Calculations on GaInO3 in C2/m (at 6 GPa) with PBEsol yield a volume of 11.1 Å³/atom. When GaInO3 (P63/mmc) at ambient pressure is measured, the volume is 11.42 Å³/atom (diffraction).
Calculations on rhombohedral Nb2CN in R-3m, rhombohedral with SevenNet-0 (machine-learned potential) yield a volume of 11.3 Å³/atom.
With optB88-vdW, we obtain for beta-quartz GeO2 in P6222 (at 6 GPa) a volume of 15.5 Å³/atom. Experiment gives GeO2 (P42/mnm) at ambient pressure a volume of 9.23 Å³/atom (diffraction).
With PBEsol, we obtain for tetragonal FePt2Ni in P4/mmm, tetragonal (uniaxial strain ∥ [001]: -2%) a volume of 13.1 Å³/atom.